| Formula | Space group | System | Method | Remark | Result | measured |
|---|---|---|---|---|---|---|
| Cu2CdGeS2Se2 | C2 | - | HISS+SOC | - | calculated bandgap energy 1.8 eV | - |
| 15R-ZnS | - | +1.6% biaxial strain in the (0001) plane, other dimensions held | HSE06 hybrid DFT | - | calculated smallest valence-to-conduction band gap at the same k-point 3.305 eV | unstrained ZnS (β, F-43m): band gap = 3.6 eV (0 K) |
| BaSe | R3m | - | evGW0@r2SCAN | - | calculated smallest valence-to-conduction band gap at the same k-point 3.763 eV | BaSe (phase not stated): smallest direct gap = 3.66 eV (2 K, at X) |
| Ti3Ga | Pm-3n | - | SevenNet-0 (machine-learned potential) | - | average volume per atom 16 Å³ per atom | Ti3Ga (P63/mmc): volume = 16.54 Å³/atom (diffraction) |
| tetragonal W2GeP | P4mm | - | PET-OMAD-S (machine-learned potential) | - | formation energy from the elements -0.2 eV atom⁻¹ | - |
| monoclinic ordered Cd0.25Hg0.75S0.25Se0.5Te0.25 | Cm | - | PET-OMat-S (machine-learned potential) | - | polycrystalline shear wave velocity 1.409 km s⁻¹; Debye temperature from elastic wave velocities 150.1 K | - |
| MnPt | Pmma | - | r2SCAN meta-GGA | not the ground state; doubtful | DOS near EF (about ±0.2 eV) 0.306 states/eV per atom; mean Fermi speed 8.732 10⁵ m/s; electron spin polarization in an energy window around EF -15.34 %; largest on-site spin moment 4.191 μB | MnPt (P4/mmm): ordered moment = 4.3 μB (for Mn, neutron diffraction) |
| cubic MgCuNiAl | F-43m | - | HISS | - | calculated bandgap energy 0.0 eV | - |
| B20 RuSi | - | -1.5% uniaxial strain along [001] | rVV10 | - | average volume per atom 13 Å³ per atom | - |
| tetragonal PbSe | I4/mmm | at 2 GPa | r2SCAN+rVV10 | - | average volume per atom 29 Å³ per atom | PbSe (Fm-3m) at ambient pressure: volume = 28.71 Å³/atom (diffraction) |
| tetragonal BePbGe2P4 | I-4 | - | r2SCAN meta-GGA | - | calculated bandgap energy 0.0 eV | - |
| rhombohedral MgSnTe2 | R-3m | - | HSE06 hybrid DFT | doubtful: it includes the strain energy of another functional's geometry | formation energy from the elements -0.6 eV atom⁻¹ | - |
| trigonal ordered In0.5Ga0.5P0.5Sb0.5 | P3m1 | +2.25% shear strain between [0001] and [1-100] | MACE-MPA-0 (machine-learned potential) | - | wavenumber of the lowest-lying optical phonon at the Brillouin zone centre (negative if imaginary) 50.30 cm-1 | - |
| rhombohedral Ca2SCl2 | R-3m | - | PET-OMat-S+D3(BJ) (machine-learned potential) | - | bulk modulus 27 GPa | - |
| tetragonal CaAgZnSi2 | I-4m2 | +3% biaxial strain in the (001) plane | DFT (PBEsol) | doubtful | strain-induced change in total energy 13.96 meV/atom | - |
| orthorhombic RbTe | Pbam | - | GLLB-SC | - | calculated smallest valence-to-conduction band gap at the same k-point 1.935 eV | - |
| SO3 | P21/c | +3% biaxial strain in the (010) plane | PET-OMAD-S+D3(BJ) (machine-learned potential) | - | average volume per atom 14 Å³ per atom | unstrained SO3 (P21/c): volume = 13.78 Å³/atom (diffraction) |
| tetragonal NaLiAg2HfS4 | P-42m | +2% biaxial strain in the (001) plane, other dimensions held | SCAN | - | calculated bandgap energy 2.1 eV | - |
| Nb3V2Fe | P2/m | - | DFT (PBEsol) | - | average volume per atom 15 Å³ per atom | - |
| Ti4AuC2S | P-6m2 | - | MACE-MPA-0 (machine-learned potential) | - | wavenumber of the lowest-lying optical phonon at the Brillouin zone centre (negative if imaginary) 63.36 cm-1 | - |
| tetragonal Cs2ZnSiTe4 | I-42m | - | DFT (PBEsol) | - | formation energy from the elements -0.6 eV atom⁻¹ | - |
| Ra2MgF6 | I4/mmm | on the lattice of Ba2MgF6 | r2SCAN meta-GGA | - | ⟨dNN⟩ 2.253 Å; average nearest-neighbor distance at the 12-coordinate Ra site 2.888 Å | - |
| Ca2RhCuN | P4/mmm | - | DFT (PBEsol) | - | DOS near EF (about ±0.2 eV) 0.407 states/eV per atom; Hill shear modulus 44.91 GPa; E_Hill 114.3 GPa; elastic constant C11 134.7 GPa; elastic constant C12 20.16 GPa; elastic constant C13 43.85 GPa | - |
| Sc2Co | I4/mcm | - | PBEsol+DMFT | - | max. long-lived d moment (PM state) 0.081 μB; largest instantaneous d-electron local moment 1.407 μB; mass enhancement m*/m 1.056 | - |